First-principles data

| Crystal | Symmetry | Theory | Remark | Result | expt. |
|---|---|---|---|---|---|
| NiCo2SnO6 | R3 | r2SCAN+U+rVV10 | - | highest magnetic moment on any atom 1.64 μ_B; net magnetization 0.24 T; energy change from FM to the most stable non-FM ordering 15 meV per magnetic atom | - |
| MnInO3 | Cc, No. 9 | r²SCAN | - | highest magnetic moment on any atom 3.34 μ_B; net magnetization 0.83 T; absolute value of the spin polarization at EF 100 %; energy change from FM to the most stable non-FM ordering 14.2 meV per magnetic atom | MnInO3 (hexagonal manganite, P63cm): ordered moment 3.25 μB (for Mn, 1.5 K, neutron powder diffraction) |
| MgVCrCuZnSn | Cmcm, No. 63 | r²SCAN | the magnetic order is undecided | highest magnetic moment on any atom 2.62 μ_B; net magnetization 0.00 T; absolute value of the spin polarization at EF 0.00 % | - |
| MgTiTe | P3m1, No. 156 | r2SCAN+rVV10 | the magnetic order is undecided | highest magnetic moment on any atom 0.99 μ_B; net magnetization 0.08 T; absolute value of the spin polarization at EF 26 % | - |
| RuV2O5 | P-1, No. 2 | HSE06 | - | highest magnetic moment on any atom 1.13 μ_B; net magnetization 0.29 T; energy change from FM to the most stable non-FM ordering 2 meV per magnetic atom | - |
| PtAu2CrO6 | P2, No. 3 | r2SCAN+U | - | highest magnetic moment on any atom 2.22 μ_B; net magnetization 0.21 T; absolute value of the spin polarization at EF 60 %; energy change from FM to the most stable non-FM ordering 4 meV per magnetic atom | - |
| CoRh3O6 | P-3m1, No. 164 | r2SCAN+U | the magnetic order is undecided | highest magnetic moment on any atom 2.48 μ_B; net magnetization 0.00 T; absolute value of the spin polarization at EF 98 %; energy change from FM to the most stable non-FM ordering -5 meV per magnetic atom | - |
| Na9Ni7Al12O36 | Amm2, No. 38 | r²SCAN | the magnetic order is undecided | highest magnetic moment on any atom 1.99 μ_B; net magnetization 0.05 T; energy change from FM to the most stable non-FM ordering 0.0 meV per magnetic atom | - |
| Ba3MgMn6Cu2As6Te2 | Imm2 | r²SCAN | - | highest magnetic moment on any atom 3.96 μ_B; net magnetization 0.00 T; energy change from FM to the most stable non-FM ordering -421 meV per magnetic atom | - |
| Fe2PdS4 | C2/m, No. 12 | r2SCAN+rVV10 | - | highest magnetic moment on any atom 3.28 μ_B; net magnetization 0.00 T; absolute value of the spin polarization at EF 0.00 %; energy change from FM to the most stable non-FM ordering -88 meV per magnetic atom | - |
| Ba2YbF6 | Cmce | r²SCAN | - | highest magnetic moment on any atom 0.13 μ_B | - |
| Fe5Pd | P4/mmm, No. 123 | r²SCAN | - | highest magnetic moment on any atom 3.35 μ_B; net magnetization 2.22 T; absolute value of the spin polarization at EF 58 %; energy change from FM to the most stable non-FM ordering 18 meV per magnetic atom | - |